DFT results

Task: estimate the r2SCAN+rVV10 result for Ba1 Ca2 Sb2 in P-3m1.
Answer: magnetic moment 0.00 Bohr magnetons per atom

Task: estimate the r2SCAN result for K3OBr in Pm-3m.
Answer: magnetic moment 0.00 Bohr magnetons per atom

Task: estimate the HSE06 result for Ga4 O8 V1 in C2/m.
Answer: E (HSE06) 215 GPa, G_HSE06 83 GPa, bulk modulus calculated with the HSE06 hybrid functional 179 GPa and characteristic acoustic impedance 39.22 MRayl

Task: estimate the HSE06 result for B3 La1 O10 Sr4 in Cm.
Answer: calculated smallest valence-to-conduction band separation at the same k-point 5.72 eV and calculated band gap in the presence of spin-orbit coupling 5.72 eV

Q: What does r2SCAN give for Ag3Ga(PO4)2 in C2/m?
A: The ρ_calc is 5.86 g/cc, the energy above the lowest-energy combination of other phases is 14 meV atom⁻¹ and the cohesive energy (E_coh) is 4.61 eV atom⁻¹.

Task: estimate the r2SCAN+rVV10 result for the (150) Ni1 Sn6 Tm2 surface in Cmmm (no spin).
Answer: specific surface energy 1.12 J m⁻²

Task: estimate the r2SCAN+rVV10 result for Fe3Ir8 in C2/m.
Answer: K0 313 GPa

Task: estimate the r2SCAN result for C1 Sc3 Zn1 in Imma.
Answer: mean atomic volume 17.9 Å³/atom

Q: What does r2SCAN+rVV10 give for As4 Pd4 Sr3 in Immm?
A: The magnetic moment is 0.00 Bohr magnetons per atom.

Task: estimate the r2SCAN result for the (31-1) Cu1 Sc2 Si2 surface in C2/m.
Answer: work function Φ 3.99 eV

Q: What does r2SCAN give for the (0001) Ti5Al2C3 MAX phase surface?
A: The specific surface energy is 2.10 J m⁻².

As measured, AlP (F-43m) has a smallest direct gap of 3.62 eV (experimental value from Madelung's handbook).
Task: estimate the HSE06 result for B3 AlP.
Answer: calculated smallest valence-to-conduction band separation at the same k-point 4.16 eV